orthorhombic MgHg2S3 (Cmc21) | DFT-HSE06 | calculated lowest direct bandgap 1.716 eV | orientationally averaged effective hole mass (harmonic average) 0.436 mₑ
orthorhombic TaRuNiCu (Pmmm), (001) in-plane biaxial strain of -2.4%, no out-of-plane cell relaxation | DFT-r2SCAN | density of states within about 0.2 eV of the Fermi energy 0.174 states/eV per atom | ⟨vF⟩ 4.385 10⁵ m/s | strain energy 29.77 meV per atom | average in-plane stress (σxx + σyy)/2 (tensile > 0) -16.06 GPa
YScCu6 (P4/mmm) | revTPSS | formation energy from the elements -0.07 eV per atom
monoclinic Cd3STeSe (Cm) | PBEsol+D3(BJ) (remark: doubtful: the gap is so narrow that the bands may be inverted) | orientationally averaged effective hole mass (harmonic average) 0.124 mₑ
Cu (Fm-3m) | DFT-r2SCAN | density of states within about 0.2 eV of the Fermi energy 0.283 states/eV per atom | ⟨vF⟩ 11.51 10⁵ m/s | G_Hill 56.88 GPa | Young's modulus (Voigt–Reuss–Hill average) 152.7 GPa | C11 199.5 GPa | C12 142.3 GPa [experiment: shear modulus = 44.1 GPa (291 K), Young's modulus = 130 GPa (fcc), C11 = 168 GPa (single crystal, 300 K), C12 = 121.4 GPa (A1, single crystal, 298 K, adiabatic)]
tetragonal LaMg2Si2 (I4/mmm) | SevenNet-l3i5 (machine-learned potential) | formation energy from the elements -0.47 eV per atom
YSc2InN4 (P4/mmm), -1% biaxial strain in the (001) plane | SOGGA | volume 12.2 Å³/atom
cubic LaNbAl4 (F-43m), lattice parameters set to ScNbAl4 values | MACE-MPA-0 (machine-learned potential) | lowest zone-centre optic mode frequency (negative when imaginary) 125.7 cm-1
tetragonal ordered BaAl1.5Ga0.5Te4 (P-42m) | PET-OMAD-S (machine-learned potential) | G_Hill 14.25 GPa | Young's modulus (Voigt–Reuss–Hill average) 35.73 GPa | maximum phonon frequency at Γ (simulation cell) 342.8 cm-1 | energy of mixing ΔE_mix (reference states: BaAl2Te4 and BaGa2Te4, both in space group P4/nbm) -0.187 meV per atom | Poisson's ratio (Hill) 0.253 | polycrystalline longitudinal sound velocity 2.916 km s⁻¹
orthorhombic Sc2FeRuIn2 (Amm2) | BEEF-vdW (remark: doubtful: it includes the strain energy of another functional's geometry) | energy of mixing ΔE_mix (reference states: ScRuIn and ScFeIn, both in space group I4mm) 17.03 meV per atom
monoclinic Ba2C2Te (C2/m) | DFT-r2SCAN | average first-shell bond length around the C site 1.256 Å
orthorhombic BaLaNi2Ru2Ge4 (C222) | MACE-MPA-0 (machine-learned potential) (remark: without LO-TO splitting) | maximum zone-center phonon frequency (no LO-TO splitting) 230 cm-1
TaW2Si6 (C222) | DFT-HSE06 (remark: doubtful: it includes the strain energy of another functional's geometry) | formation energy from the elements -0.37 eV per atom
monoclinic Fe5Ga (C2/m), uniaxial strain ε = +0.8% along [010] | DFT (LDA) | density of states within about 0.2 eV of the Fermi energy 0.627 states/eV per atom | spin polarization near the Fermi level 1.14 % | largest single-site spin moment (m_max) 2.312 Bohr magnetons
zinc-blende GaAs (F-43m) | r2SCAN+SOC | volume 22.7 Å³/atom [experiment: volume = 22.59 Å³/atom (diffraction)]
Sr2SnGaSi (Pm) | r2SCAN+SOC | density of states within about 0.2 eV of the Fermi energy 0.390 states/eV per atom
tetragonal GePbS4 (I-4) | PET-MAD-S 1.6 (machine-learned potential) | bulk modulus K 17 GPa
tetragonal ZrRh2Ga (I4/mmm) | DFT-HSE06 | density of states within about 0.2 eV of the Fermi energy 0.216 states/eV per atom | ⟨vF⟩ 8.304 10⁵ m/s | G_Hill 80.57 GPa | Young's modulus (Voigt–Reuss–Hill average) 213.2 GPa | C11 265.5 GPa | C12 169.2 GPa
tetragonal FeRh3AlGa (I4/mmm) | DFT-PBEsol | volume 13.1 Å³/atom
tetragonal Hf2CuRh (P4/mmm) | DFT-HSE06 | lowest zone-centre optic mode frequency (negative when imaginary) 73.30 cm-1
orthorhombic Ta2NbC3 (Amm2) | SevenNet-l3i5 (machine-learned potential) | maximum phonon frequency at Γ (simulation cell) 688.8 cm-1
orthorhombic GaAl2PSb2 (Imm2) | DFT-PBEsol | volume 25.8 Å³/atom
monoclinic ordered Cd0.5Zn0.5Se0.75Te0.25 (C2) | DFT-PBEsol (remark: without LO-TO splitting) | maximum zone-center phonon frequency (no LO-TO splitting) 212 cm-1
cubic CaAgRhH6 (F-43m), uniaxial strain ε = -1.5% along [001] | DFT-r2SCAN | calculated lowest direct bandgap 3.489 eV